First-principles data

TiMo3C2N2 in P3m1
functional: LDA
DOS within ~0.4 eV of EF: 0.457 states/eV per atom
largest atomic spin magnetic moment: 0.000 μB

BC8 Sn(110), film thickness: 5.6 Å, termination: H
functional: PBE
ionization energy: 4.78 eV

ordered Hf₀.₂₅Ti₀.₇₅O₂ in #6, P_{O} (site 5 of 8), substituted fraction x = 1/16
functional: PBE
computed energy gap between occupied and unoccupied states: 0.983 eV

cubic perovskite BaTiO₃
functional: r²SCAN+D3(BJ)-ATM
cell volume per atom: 12.7 Å³ per atom
expt.: volume = 12.86 Å³/atom (diffraction)

ScAu₂(001) in #139, 4.4 Å thick film
functional: r²SCAN
workfunction: 4.56 eV

ZrVC₂ in #123, neutral Vac_{C} (next to 2 V and 4 Zr), biaxially strained by +1.5% in the (001) plane, supercell of 32 atoms, pure-element chemical potentials
functional: PET-MAD-S 1.6 (machine-learned potential)
formation enthalpy: 0.68 eV

FeNiGe₂(010) in #31, 5.5 Å thick film
functional: PBEsol
remark: doubtful
average nearest-neighbor distance: 2.366 angstrom
film thickness (nucleus to nucleus): 4.799 angstrom
minimum distance between any two atoms: 2.335 angstrom

Cu2CdSnTe4 in I-42m
functional: r²SCAN
computed maximum bandgap in the neighbourhood of the Fermi energy: 0.488 eV
computed energy gap between occupied and unoccupied states: 0.162 eV

Li₉PN₂ in #166
functional: r²SCAN+D3(BJ)
conduction-band effective mass: 0.38 m0

WSeTe in #62, nanosheet, 2 layers thick
functional: r²SCAN+D3(BJ)
E_vac − E_CBM: 3.64 eV

Sc₂InAlN₄ in #12
functional: PBE
formation energy per atom: -1.06 eV per atom

CoSbS in #198, P_{S}, substituted fraction x = 1/16
functional: PBEsol
substitution energy: 0.69 eV

CrAu7 in Fm-3m, neutral Au-on-Cr antisite, 32-atom cell
functional: LDA
DOS within ~0.4 eV of EF: 0.331 states/eV per atom
spin polarisation near the Fermi level: -0.20 %
total spin moment per cell: 12.82 μB
largest atomic spin magnetic moment: 3.684 μB

HfWO₄(001) in #14, 5.1 Å thick film
functional: PBE
E_vac − E_CBM: 3.31 eV

WMoS₃Se in #6, nanosheet, 1-layer
functional: PBE+D3(BJ)
remark: doubtful
E_vac − E_CBM: 4.19 eV

In₃P₂Sb(100) in #119, 4.4 Å thick film
functional: r²SCAN+D3(BJ)
ionization energy: 4.93 eV

As₂Se₃ in #12, nanosheet, 1-layer
functional: LDA
computed Eg: 0.62 eV
expt.: bulk As2Se3 (amorphous): optical gap = 1.76 eV (Tauc plot)

BiSbSeTe₂ in #11, nanosheet, 1-layer
functional: HSE06
ionization energy: 5.42 eV

AgCuSn, (001) film, about 13 Å thick, with Pd for the outermost Sn
functional: PBEsol
average nearest-neighbor distance: 2.662 angstrom
vertical height h between the lowest and highest atoms: 10.43 angstrom
substituent–host nearest-neighbor distance in the film: 2.755 angstrom

ordered Cs₀.₅K₀.₅Br in #166
functional: PBE
formation energy per atom: -1.84 eV per atom

PtTe in #166, nanosheet, 2 layers thick
functional: r²SCAN
workfunction: 4.72 eV

Cu3Al4 in C2/m, (100) surface, 4.4 Å film
functional: PBE
average nearest-neighbor distance: 2.584 angstrom
film thickness (nucleus to nucleus): 3.503 angstrom
minimum distance between any two atoms: 2.572 angstrom

NbSi₂ in #153
functional: LDA
remark: doubtful: the average over energy may be far from the value at the Fermi level itself, and can even change the other way
DOS within ~0.4 eV of EF: 0.322 states/eV per atom

rutile GeO2 in P42/mnm, (100) surface, 4.4 Å film
functional: LDA
remark: doubtful: it includes the strain energy of another functional's geometry
specific surface energy: 1.36 J/m^2